Computed values

Nb3VAu2 in P-1 was studied in r²SCAN+rVV10, where its E_form equals -0.11 eV per atom. Within r2SCAN meta-GGA, As4Te3 in R-3m (+1.6% biaxial strain in the (0001) plane) is found to have a calculated band gap of 0.00 eV. Ta3W2Mo in Cmmm ((100)-plane biaxial strain: -0.5%) was studied in DFT (PBEsol) (remark: doubtful), where its energy relative to the unstrained structure equals 0.714 meV atom⁻¹. CsRbHgTe in P-43m was studied in PBEsol+D3(BJ) (remark: doubtful), where its hole eff. mass (directional harmonic avg.) equals 0.968 m0. Ba4Mg8SnBiAs6 in I-42m was studied in r2SCAN meta-GGA, where its mean density of states in a window of roughly ±0.4 eV centred on E_F equals 0.410 states/eV per atom. infinite-layer YNiO2 in P4/mmm was studied in MACE-MPA-0 (machine-learned potential), where its volume per atom equals 12.0 Å³ per atom. elemental phosphorus in R-3m (ε = +2.4% along [0001], all other strain components zero) was studied in vdW-DF-cx, where its calculated band gap equals 2.95 eV. When unstrained P (black phosphorus) is measured, the band gap is 0.3 eV (layered). Within r2SCAN meta-GGA, Cr6InSi in Pm-3 ((001)-plane biaxial strain: +2%) (remark: doubtful) is found to have an energy relative to the unstrained structure of 10.68 meV atom⁻¹. Zr3Bi2Sb in Cmcm was studied in r²SCAN+SOC (remark: doubtful: it includes the strain energy of another functional's geometry), where its E_form equals -0.59 eV per atom. Within B3PW91, Mg8TiSi3O16 in Pm is found to have a calculated minimum vertical band gap of 6.746 eV. Within HSE06+D3(BJ), C10H6Cl2AuI4N2 in P-1 is found to have an E_form of 0.03 eV per atom. Within DFT (PBEsol), Hf3Ru4Zn in R-3m (remark: without LO-TO splitting) is found to have a highest optical phonon frequency at Γ of 204 cm⁻¹. Within revM06, BaLa2FeS5 in I4/mcm (ferromagnetic configuration) is found to have a calculated band gap of 3.47 eV. Within PET-OMAD-S (machine-learned potential), Hf2Nb2WC5 in R3m (ordered R3m structure with 10% unlike-atom pairs) is found to have a ΔE relative to the R3m ordered structure (20% unlike pairs) of 13.45 meV atom⁻¹. NbAg4 in R-3m was studied in PET-OMat-S (machine-learned potential), where its volume per atom equals 17.9 Å³ per atom. La4YZr3Bi2Sb2 in C2 was studied in DFT (PBEsol), where its E_form equals -0.74 eV per atom. CF5NS2 in P-1 (under 6 GPa pressure) was studied in HSE06+D3, where its volume per atom equals 11.9 Å³ per atom. As measured, CF5NS2 (P-1) at ambient pressure has a volume of 15.72 Å³/atom (diffraction). Pd3Cu7 in C2/m was studied in r2SCAN meta-GGA, where its volume per atom equals 12.6 Å³ per atom. Within DFT (PBEsol), Y6FeAs2 in P-62m is found to have a K_0 of 65 GPa. Ca2ScAg4Ge3 in P-4m2 was studied in r2SCAN meta-GGA, where its second-order elastic constant C33 equals 111.7 GPa, its second-order elastic constant C44 equals 27.00 GPa, its isotropic Poisson ratio (VRH) equals 0.338, its polycrystalline P-wave velocity equals 4.146 km s⁻¹, its aggregate shear-wave velocity V_S equals 2.050 km s⁻¹ and its Debye temperature from elastic constants equals 247.9 K. Within HISS, Au3CuIn2 in P3m1 is found to have a calculated band gap of 0.00 eV. VCo2Pb in I4/mmm (with the lattice vectors of VCo2Ge) was studied in DFT (PBEsol), where its net magnetization equals 0.56 μB/atom. Within PET-OMat-S (machine-learned potential), TaFeIrNi in Pmmm (remark: without LO-TO splitting) is found to have a highest optical phonon frequency at Γ of 240 cm⁻¹. Within MS0, Ti5Mg2 in C2/m (+1.5% uniaxial strain along [010]) is found to have a mean density of states in a window of roughly ±0.2 eV centred on E_F of 1.249 states/eV per atom. Fe3Se2 in Cmcm was studied in DFT (PBEsol), where its net magnetization equals 0.94 μB/atom. PtNi3SiGe in P-6m2 was studied in PET-OMat-S (machine-learned potential), where its E_form equals -0.30 eV per atom. Within HSE06 hybrid DFT, Hf5Al in P-62m (remark: doubtful: it includes the strain energy of another functional's geometry) is found to have an E_form of -0.12 eV per atom. Within HSE06 hybrid DFT, caesium hexafluorotantalate in R-3 (remark: doubtful: it relaxed to a cell whose proportions differ from the given one's by over 8%) is found to have a calculated band gap of 8.71 eV. C4H6Te4 in P21/c was studied in rVV10 (remark: without LO-TO splitting), where its highest optical phonon frequency at Γ equals 3089 cm⁻¹. In2SeS in P-6m2 ((0001)-plane biaxial strain: -1%) was studied in rev-vdW-DF2, where its volume per atom equals 28.1 Å³ per atom. HfSn4S4Se6 in P3m1 (biaxially strained by +2% in the (0001) plane, cell otherwise fixed) was studied in GW (G₀W₀@PBE), where its optical absorption threshold at 10 per micron equals 2.346 eV, its reflectivity R(λ = 589 nm) equals 29.75 %, its refractive index at a wavelength of 589 nm equals 3.381, its extinction coefficient k at 589 nm equals 0.237, its refractive index at a wavelength of 193 nm equals 2.434 and its extinction coefficient k at 193 nm equals 2.296. Within r2SCAN meta-GGA, Zr4Si2CN in P-3m1 (with the lattice vectors of Ti4Si2CN) is found to have a calculated band gap of 0.00 eV.